r2SCAN predicts that Eu2Pd2In in C2/c has a ΔH_f of -0.77 eV atom⁻¹.
r2SCAN predicts that KTa(BO₃)₂ in R3̄ has a ΔH_f of -2.77 eV atom⁻¹.
r2SCAN predicts that TlAlSiS₄ in P2 has a ΔH_f of -0.88 eV atom⁻¹.
HSE06+D3 gives ThAl₂As₂Te₂ in P3̄m1 a ΔH_f of -0.66 eV atom⁻¹.
r2SCAN predicts that dihafnium sulfide in P6₃/mmc has a ΔH_f of -1.17 eV atom⁻¹.
r2SCAN+rVV10 gives Ra₂Ir in Fm3̄m a ΔH_f of 0.00 eV atom⁻¹.
r2SCAN predicts that Ra2Sc2O5 in I4/mmm (no spin) has a ΔH_f of -3.30 eV atom⁻¹.
r2SCAN gives LiSbO3 in Pnna a ΔH_f of -1.85 eV atom⁻¹.
r2SCAN+rVV10 gives LiPbBr3 in R3c a ΔH_f of -1.30 eV atom⁻¹.
PBE predicts that HfFeSb in F4̄3m has a ΔH_f of -0.37 eV atom⁻¹.
r2SCAN+rVV10 predicts that B2 ScPt in Pm3̄m has a ΔH_f of -1.29 eV atom⁻¹. Experiment gives ScPt (Pm-3m) a formation enthalpy of -209.6 kJ/mol.
rev-vdW-DF2 predicts that 2H-lead diiodide has a ΔH_f of -0.63 eV atom⁻¹. Experiment gives it a formation enthalpy of -175.5 kJ/mol, or -0.6063 eV/atom (trigonal, 298 K).
r2SCAN predicts that SrMgF4 in Cmc21 has a ΔH_f of -4.02 eV atom⁻¹.
PBE gives alpha-ditantalum carbide in P3̄m1 a ΔH_f of -0.62 eV atom⁻¹. In the lab, it shows a formation enthalpy of -210 kJ/mol (298.15 K).
r2SCAN gives In(OH)₂F in Cc a ΔH_f of -1.67 eV atom⁻¹.
r2SCAN gives CuBe₂O₂F in R3̄m a ΔH_f of -2.47 eV atom⁻¹.
r2SCAN gives Ra₂ScGaO₅ in Imma a ΔH_f of -2.93 eV atom⁻¹.
r2SCAN+rVV10 predicts that Ba₂Se₂S in Cc has a ΔH_f of -1.89 eV atom⁻¹.
r2SCAN gives Ti₂MoPb₂ in P4/mmm a ΔH_f of -0.08 eV atom⁻¹.
r2SCAN+rVV10 predicts that CsCu₂Cl₃ in Cmcm has a ΔH_f of -1.21 eV atom⁻¹.
PBE gives TiTcP in P6̄2m a ΔH_f of -1.00 eV atom⁻¹.
r2SCAN gives Sc₅CO₄ in I4/m a ΔH_f of -2.81 eV atom⁻¹.
r2SCAN predicts that Rh₂HfSn in Fm3̄m has a ΔH_f of -0.80 eV atom⁻¹.
r2SCAN+rVV10 gives aluminium arsenide a ΔH_f of -0.61 eV atom⁻¹. In the lab, AlAs (F-43m) shows a formation enthalpy of -29 kcal/mol, or -0.629 eV/atom.
r2SCAN gives Cu₂MgS₂ in P4₁2₁2 a ΔH_f of -0.72 eV atom⁻¹.
r2SCAN+rVV10 gives silver gallium germanium sulfide in I4̄ a ΔH_f of -0.53 eV atom⁻¹.
r2SCAN+U predicts that Sr2CoFeO6 in P4/mmm has a ΔH_f of -2.05 eV atom⁻¹.
PBEsol predicts that TiRe₄OsN₂ in P3m1 has a ΔH_f of -0.52 eV atom⁻¹.
optB86b-vdW gives Tl₃GaS₃ in Cmc2₁ (without spin polarization) a ΔH_f of -0.52 eV atom⁻¹.
PBEsol gives BaAl2Si2 in I4/mmm a ΔH_f of -0.34 eV atom⁻¹.
r2SCAN+rVV10 predicts that SrAl2Ge2 in P-3m1 has a ΔH_f of -0.49 eV atom⁻¹.
r2SCAN predicts that Tb₃Ni₄Cd₂ in R3m has a ΔH_f of -0.27 eV atom⁻¹.